crystal  space group  case  functional  remark  result  measured
ThP (thorium monophosphide)  Pm-3m  -  PET-OMat-S (machine-learned potential)  without LO-TO splitting  ω_max(Γ) 188 cm^-1  -
PbCl2-type barium iodide  -  -  PBE+D3(BJ)  -  atomic volume 41.1 Å^3/atom  volume 42.18 Å³/atom (diffraction)
scheelite calcium tungstate  -  -  GGA-PBEsol  -  atomic volume 12.8 Å^3/atom  volume 13.03 Å³/atom (diffraction)
ordered Mo0.75W0.25Se2  Pmm2  +1.5% biaxial strain in the (010) plane  PBE+D3(BJ)  -  length of lattice vector a 3.325 angstrom; b 12.65 angstrom; unit cell dimension c 5.760 angstrom; mass per unit volume 7.562 g cm⁻³; ⟨dNN⟩ 2.537 angstrom; smallest first-neighbour distance of selenium 2.536 angstrom  -
ZrSn5N8  F-43m  -  GGA-PBEsol  -  mass per unit volume 7.126 g cm⁻³; ⟨dNN⟩ 2.120 angstrom; length of lattice vector a 9.056 angstrom; ⟨d⟩ from the Zr site to its 4 NNs 2.083 angstrom  -
Mn3RhN  Pm-3m  at 3 GPa  LDA  -  lowest ω_opt(Γ) (< 0 if imaginary) -121.4 cm^-1  -
LiHgPO4  Pnma  -  SevenNet-0 (machine-learned potential)  without LO-TO splitting  ω_max(Γ) 1020 cm^-1  -
HfSn3O8  Pmmm  -  GGA-PBE  -  effective mass of electrons 0.19 m₀  -
Y2Re4SiGeC2  Amm2  +1.6% biaxial strain in the (001) plane  SevenNet-0 (machine-learned potential)  -  atomic volume 16.2 Å^3/atom  -
ordered InGa0.5Al0.5O3  R3  -  revTPSS  -  computed direct band gap 2.234 eV  -
HfTiTa2Si8  Pm  -3.6% biaxial strain in the (001) plane, other dimensions held  GGA-PBEsol  -  density of electronic states g(E) within roughly 0.4 eV on either side of the Fermi level 0.382 states/eV per atom  -
NiPS3 (nickel phosphorus trisulfide)  -  atomically thin sheet  WC  not the ground state  total magnetic moment per atom 0.35 Bohr magnetons per atom  -
Mo2CoNiP2  P-62m  at 6 GPa  RPBE  -  density of electronic states g(E) within roughly 0.4 eV on either side of the Fermi level 0.624 states/eV per atom  -
ordered MgIn0.5Al1.5O4  R-3m  -  SevenNet-l3i5 (machine-learned potential)  -  Hill-averaged shear modulus GH 81.63 GPa; VRH-averaged elastic modulus E 210.4 GPa; elastic constant C11 285.0 GPa; elastic constant C12 105.7 GPa; elastic constant C13 93.33 GPa; elastic constant C33 342.6 GPa  -
ilmenite potassium metaantimonate  -  -  PET-OMAD-S (machine-learned potential)  -  elastic constant C44 22.10 GPa; Voigt-Reuss-Hill Poisson ratio ν_VRH 0.295; polycrystalline P-wave velocity 4.971 km s⁻¹; vt (polycrystal) 2.681 km s⁻¹; θD from the mean sound velocity 357.6 K  -
NbSi5C3Ge3  P3m1  +1.2% biaxial strain in the (0001) plane  GGA-PBEsol  -  density of electronic states g(E) within roughly 0.4 eV on either side of the Fermi level 0.280 states/eV per atom  -
CuSbS2  Amm2  -  GGA-PBEsol  -  E_f -0.11 eV atom⁻¹  CuSbS2 (Pnma): formation enthalpy -126.9 kJ/mol (powder, 298 K, EMF with a Cu+ solid electrolyte)
Nb  Im-3m  -  GFN1-xTB (tight binding)  -  polycrystalline P-wave velocity 4.249 km s⁻¹; vt (polycrystal) 2.039 km s⁻¹; θD from the mean sound velocity 255.6 K  longitudinal speed of sound 5068 m/s (293 K), transverse speed of sound 2.1 km/s (polycrystal, 293 K), Debye temperature 275 K (compiled low-temperature limit)
TaMoS3Se  P3m1  +3% biaxial strain in the (0001) plane, other dimensions held  rev-vdW-DF2  -  density of electronic states g(E) within roughly 0.2 eV on either side of the Fermi level 0.441 states/eV per atom; ΔE vs. the undeformed cell 26.34 meV per atom; direction-averaged in-plane stress σip (positive for tension) 6.761 GPa  -
Co2CuAs  Pnma  -  GGA-PBE  -  largest atomic spin magnetic moment 0.920 μ_B  -
ordered CuMnP0.25As0.75  Amm2  +2% biaxial strain in the (001) plane, other dimensions held  GGA-PBEsol  not the ground state  density of electronic states g(E) within roughly 0.4 eV on either side of the Fermi level 0.633 states/eV per atom; degree of spin polarisation around EF -14.94 %; largest atomic spin magnetic moment 3.051 μ_B; ΔE vs. the undeformed cell 4.462 meV per atom  -
CdZnO2  R3m  +1% biaxial strain in the (11-20) plane, other dimensions held  GGA-PBE  without LO-TO splitting  ω_max(Γ) 498 cm^-1  -
Zr2Mo5CrN8  P2/m  at 6 GPa  GGA-PBEsol  -  computed energy gap 0.00 eV  -
GaSc3O6  R3  +0.5% biaxial strain in the (0001) plane  r²SCAN  -  ΔE vs. the undeformed cell 0.600 meV per atom; direction-averaged in-plane stress σip (positive for tension) 1.946 GPa  -
WTaS4  -  sheet  MS2  doubtful: it includes the strain energy of another functional's geometry  E_f -0.96 eV atom⁻¹  -
β-indium monoselenide  -  -1.5% biaxial strain in the (0001) plane  LDA  -  lowest ω_opt(Γ) (< 0 if imaginary) 17.16 cm^-1  -
Ag3Sb  Pm-3m  at 20 GPa  LDA  -  density of electronic states g(E) within roughly 0.2 eV on either side of the Fermi level 0.264 states/eV per atom  -
PbSi2N4  I-42d  -  RPBE  -  atomic volume 12.3 Å^3/atom  -
AgLiMnS2  I-4m2  -  SevenNet-0 (machine-learned potential)  not the ground state  lowest ω_opt(Γ) (< 0 if imaginary) -80.95 cm^-1  -
CsCl-type MgAg  -  -  PBEsol+D3(BJ)  -  atomic volume 16.7 Å^3/atom  volume 16.85 Å³/atom (diffraction)
GaP (gallium phosphide)  R-3m  +2% biaxial strain in the (11-20) plane  GFN1-xTB (tight binding)  -  atomic volume 24.2 Å^3/atom  unstrained GaP (F-43m): volume 20.24 Å³/atom (diffraction)
ordered CdSe0.5Te0.5  P4/mmm  -  GGA-PBEsol  -  atomic volume 24.8 Å^3/atom  -